DFT results

compound; symmetry; system; lab value; functional; result
tetragonal Sr2Fe2OS2F2; I4/mmm; non-spin-polarized; -; DFT (PBE); theoretical band gap 0.00 eV
tetragonal SrZrO3; P4mm; pressure: 6 GPa; SrZrO3 (Pnma) at ambient pressure: volume = 13.79 Å³/atom (diffraction); PET-OMat-S (machine-learned potential); volume 14.1 Å³ per atom